Computed values

At the DFT (PBEsol) level, Np2Ni2In [P4/mbm, no. 127] (remark: not the ground state) shows an atomic volume of 18.4 Å³/atom. According to DFT (PBEsol), Ba6Re2N6O [R-3, no. 148] (+1.6% biaxial strain in the (0001) plane, other dimensions held) has a mean nearest-neighbour distance of 2.233 Å, a distance from nitrogen to the closest atom in its first coordination shell of 1.813 Å and a longest N bond length in the first coordination shell of 1.813 Å. At the r2SCAN meta-GGA level, SrMgCdSi2 [P42/mmc] shows a C33 of 106.4 GPa, a C44 of 38.46 GPa, a ν (Hill average) of 0.238, a vL (polycrystal) of 5.099 km/s, a polycrystalline shear wave velocity of 2.991 km/s and an elastic-constant Debye temperature TD of 350.2 K. At the r2SCAN meta-GGA level, RhNiZnGa [F-43m, no. 216] (+3.6% biaxial strain in the (110) plane) shows an atomic volume of 13.1 Å³/atom. At the DFT (PBEsol) level, MnPd8 [I4/mmm, no. 139] shows a K0 of 192 GPa. When SnSe2 (P-3m1) is measured, the volume is 25.64 Å³/atom (diffraction). At the r2SCAN+D3(BJ) level, 1T-SnSe2 [P-3m1, no. 164] shows an atomic volume of 26.3 Å³/atom. At the HSE06 hybrid DFT level, Ta2P [I4/mcm, no. 140] shows an E_form of -0.75 eV/atom. At the r2SCAN+D3(BJ) level, YOI [R-3m, no. 166] shows an atomic volume of 23.5 Å³/atom. According to PET-MAD-S 1.6 (machine-learned potential), NbRu4Al3 [Cmmm, no. 65] has a lowest Γ-point phonon frequency excluding acoustic modes (imaginary reported as negative) of 138.3 cm⁻¹. At the r2SCAN meta-GGA level, WGeO4 [P4/mmm, no. 123] (at 12 GPa) shows an electronic DOS in a window of about ±0.2 eV centered on the Fermi energy of 0.514 states/eV per atom. At the DFT (PBEsol) level, Zn3Al2S5Se [R3, no. 146] shows an atomic volume of 20.8 Å³/atom. According to DFT (PBEsol), K2Ag2TiSe4 [C222, no. 21] (remark: doubtful) has a me* of 0.80 mₑ. According to DFT (PBEsol), VNi4S4 [I-42m] (on the lattice of HfNi4S4) has an electronic DOS in a window of about ±0.2 eV centered on the Fermi energy of 1.115 states/eV per atom. According to WC, GaAlP2 [P3m1] has an E_form of -0.50 eV/atom. At the DFT (PBEsol) level, Ba6Zn2HgIn3 [Immm] (+6.75% shear strain between [010] and [100]) shows an electronic DOS in a window of about ±0.4 eV centered on the Fermi energy of 0.727 states/eV per atom, a strain-induced change in total energy of 10.96 meV/atom and a stress in shear of 1.481 GPa. According to N12, SrPdCu4 [P-6m2, no. 187] (+1.5% biaxial strain in the (0001) plane, other dimensions held) (remark: doubtful: the k-mesh, or the interpolation on it, may be too coarse) has an electronic DOS in a window of about ±0.2 eV centered on the Fermi energy of 0.310 states/eV per atom.